## CaPdSn2 (Cmcm)
r2SCAN results
compression modulus: 65 GPa

## GdZn (Pm-3m)
r2SCAN results
average energy of a set of vacancies: 1.45 eV

## (10-17) Hf5N4 surface (R-3m)
r2SCAN results
E_vac − E_F: 2.74 eV

## NaAsS2 (R-3)
r²SCAN+rVV10 results
density ρ: 2.84 g/cc
energy relative to competing phases: 27 meV/atom
crystal binding energy relative to isolated atoms: 3.28 eV/atom
measured: NaAsS2 (monoclinic, P21/c): density 2.86 g/cm³ (directly measured density)

## Y3GaTe2 (I4/mmm)
r2SCAN results
magnetic moment: 0.00 μ_B/atom

## stannite CuZn2InS4 (I-42m), Li on In's site
the study of a defect (r²SCAN, against HSE06's band edges, with one trapped carrier's self-interaction removed) results
defect formation energy E_f (E_F at midgap, most favorable chemical potentials): 1.06 eV

## ordered HgTe0.875Se0.125 (F-43m)
a search for surface states (r²SCAN+rVV10, from the crystal's gap and with no slab) results
remark: with no slab calculated
semilocal-DFT surface bandgap: 0.00 eV

## BaCa2Si3O9 (P-1)
r²SCAN+U, scaled to measurement results
E_em(Mn²⁺) from r²SCAN+U: 2.12 eV

## LiLa8Zn7C8 (Cm)
r2SCAN results
magnetic moment: 0.00 μ_B/atom

## (0001) Li7NbO6 surface (R3)
r²SCAN+rVV10 results
semi-local DFT electron affinity (EA): 0.29 eV
ionization potential (semilocal DFT): 4.56 eV

## AsSeS5 (P1)
r²SCAN+rVV10 results
position of the hole polaron level relative to the valence band edge: 0.28 eV
self-trapping energy E_ST of a hole: 0.057 eV

## Cd2SnSiAs4 (I-4), sodium substituting for cadmium (Na_Cd)
a hydrogen-like model (on r²SCAN+rVV10's band mass) results
remark: a hydrogen-like estimate
acceptor level above the VBM: 0.02 eV
ionization energy of the deepest defect level, measured from the nearer band edge: 0.02 eV

## La2IrCu3 (R-3m)
r2SCAN results
compression modulus: 104 GPa

## clinoenstatite (magnesium metasilicate) (P2_1/c)
HSE06 results
calculated electronic band gap: 6.72 eV
measured: MgSiO3 (enstatite, Pbca): band gap 8.8 eV (300 K, normal-incidence specular reflectance)

## (010) ZnNiSi2O6 surface (C2/c)
r2SCAN results
valence band maximum below the vacuum level: 6.46 eV

## Y5SnTe4 (I4/m)
r2SCAN results
volume: 29.6 Å^3/atom

## LaCO (C2/m)
DD-r²SCANH with spin-orbit coupling results
calculated electronic band gap: 5.17 eV

## La7Ni3 (P63mc)
r2SCAN results
volume: 28.6 Å^3/atom
measured: volume 28.83 Å³/atom (diffraction)

## PdSc7Hf16N16 (Fmmm)
PBEsol results
compression modulus: 177 GPa

## strontium indium oxide (SrIn2O4) (Pnma)
r2SCAN results
high-frequency dielectric constant ε_∞ (r2SCAN): 4.17

## (21-32) Hf5Al3N surface (P6_3/mcm)
r2SCAN results
E_vac − E_F: 3.63 eV

## Sm2Co5Ga2 (R-3m), (11-20) surface
r2SCAN results
E_vac − E_F: 3.74 eV

## (26-1) Nb2Ni7 surface (C2/m), without spin polarization
r2SCAN results
surface energy per unit area: 2.63 J/m2

## Ni5Pd7 (C2/m)
r2SCAN results
enthalpy of formation: 0.01 eV/atom

## half-Heusler titanium nickel stannide (F-43m)
r²SCAN+rVV10 results
shear modulus of elasticity: 78 GPa
modulus of elasticity: 198 GPa
measured: shear modulus 67.5 GPa (half-Heusler, isotropic polycrystal, printed as c44, RUS), Young's modulus 171.6 GPa

## Pd6Ag3Te (P2_1/m)
PBEsol results
shear modulus of elasticity: 43 GPa
modulus of elasticity: 118 GPa

## YW15Ru48 (Fmm2), dilute Y solute
r2SCAN results
dopant solution energy: 1.53 eV
dopant solution enthalpy ΔH_sol at the solid solubility limit: 2.36 eV
volume change per dopant atom: 8.0 Å^3
binding energy of the impurity-vacancy pair: 0.97 eV

## ordered Ge0.1875Si0.8125 (P1), boron substituting for silicon (B_Si)
a hydrogen-like model (on r²SCAN's band mass) results
remark: a hydrogen-like estimate
ionization energy of the deepest defect level, measured from the nearer band edge: 0.03 eV
E_A − E_V for B: 0.03 eV

## Mg2IrSn (F-43m)
r2SCAN results
magnetic moment: 0.00 μ_B/atom

## rocksaline MgMoN2, magnesium antisite on the molybdenum site (Mg_Mo)
the study of a defect in HSE06 (in r²SCAN's lattice) results
deepest defect energy level above the VBM or below the CBM, whichever is closer (DFT-HSE06): 0.20 eV

## Hf4CuN2 (Cmcm)
r2SCAN results
volume: 14.6 Å^3/atom

## Y3N2 (C2/m), (010) surface
r²SCAN+rVV10 results
E_vac − E_F: 3.23 eV